Simulation summary

Formula & Space group & Case & Theory & Remark & Calculated band gap [eV] & experimental value \\
\hline
In2S & Cmcm & - & HSE06 hybrid DFT & - & 0.00 & - \\
Y2ScInN4 & Cmmm & - & PBE0 & - & 2.60 & - \\
SiGe9 & I-4m2 & [110] axis strained by +1.6%, remaining dimensions unchanged & DFT (PBEsol) & doubtful: the gap is so narrow that the bands may be crossed or inverted & 0.05 & - \\
In2Al4P3Sb3 & P3m1 & - & HSE06 hybrid DFT & - & 0.31 & - \\
Ca2La4CoNi3 & Cm & +1% (001) biaxial strain & r2SCAN meta-GGA & - & 0.00 & - \\
Zr2ZnSi2 & C2/c & - & revTPSS & - & 0.00 & - \\
Cu2CdVS2Se2 & Fmm2 & - & HISS & doubtful & 1.12 & - \\
CrTiWN3 & P3m1 & - & HSE06 hybrid DFT & - & 0.00 & - \\
BaSr5S2Se4 & C2/m & - & evGW0@r2SCAN & - & 3.69 & - \\
Zn2Si2PAs3 & C2 & +1% biaxial strain in the (001) plane & GW (G0W0 from r2SCAN) & - & 1.76 & - \\
B4PAsSb2 & I-42m & -1.5% biaxial strain in the (001) plane & HSE12 & - & 1.39 & - \\
PdPtSn4 & P4/mmm & - & r2SCAN+SOC & - & 0.00 & - \\
Li2BiSbTe4 & P2/m & - & DFT (PBEsol) & - & 0.80 & - \\
Ba2Er2O5 & C2/m & +1.5% biaxial strain in the (010) plane & HSE06 hybrid DFT & - & 4.64 & - \\
KGaTe2 & I-42d & - & r2SCAN0 & - & 3.12 & - \\
RbYS2 & R3m & - & HSE06 hybrid DFT & - & 3.46 & RbYS2 (R-3m): optical gap = 4.04 eV (at room temperature, from photoluminescence excitation spectra, on an Eu-doped single crystal) \\